DFT results

rev-vdW-DF2 gives NbSeS in P3m1, trigonal (1/1 superlattice) a volume of 20.2 Å³ per atom.

PET-OMat-S (machine-learned potential) predicts that Al$_{2}$Ni$_{4}$IrRuC in P4mm, tetragonal (1/1 superlattice) has a bulk modulus of 197 GPa.

PET-MAD-S 1.6 (machine-learned potential) predicts that Sc$_{2}$SeSF$_{2}$ in Pmm2, orthorhombic (3/3 superlattice) has a volume of 14.5 Å³ per atom.

SevenNet-0 (machine-learned potential) gives ordered Si$_{0.5}$Ge$_{0.5}$ in P2$_{1}$, monoclinic (2/2 superlattice) a volume of 20.5 Å³ per atom.

DSH gives InGdO$_{3}$ in P$\bar{3}$m1, trigonal (2/2 superlattice) a net moment of 1.40 μB per atom.

r2SCAN meta-GGA predicts that ZrPd2Ga in P63/mmc has a lattice constant a of 4.293 Å, a lattice constant c of 8.558 Å, a density of 9.087 g/cm³, a mean distance to the nearest neighbour of 2.652 Å and a mean distance from Ga to its 6 nearest neighbours of 2.587 Å.

r2SCAN meta-GGA gives MnB2 in P6/mmm (remark: not the ground state; doubtful) a volume of 8.0 Å³ per atom. Experiment gives it a volume of 7.92 Å³/atom (diffraction).

PET-OMAD-S (machine-learned potential) gives InCdSr$_{4}$Si$_{2}$ in Pmm2, orthorhombic (1/1 superlattice) a shear modulus (Hill average) of 20.83 GPa, a Young's modulus (Hill average) of 51.71 GPa, a Poisson's ratio (Hill average) of 0.241, a longitudinal speed of sound in a polycrystal of 3.771 km/s, a transverse speed of sound in a polycrystal of 2.203 km/s and an elastic Debye temperature of 232.4 K.

DFT (PBEsol) predicts that Ir3Ni2 in R-3m (remark: doubtful: two programs disagree under PBEsol) has a net moment of 0.09 μB per atom.

r2SCAN meta-GGA gives WMoSn$_{2}$O$_{8}$ in Imm2, orthorhombic (1/1 superlattice) an energy of formation of -1.95 eV per atom.

HSE06 hybrid DFT gives Al$_{3}$PtCu in P2/c, monoclinic (2/2 superlattice) a calculated band gap of 0.00 eV.

DFT (PBEsol) gives AgInSeS in R3m (1 + 1 superlattice) a calculated band gap of 0.00 eV.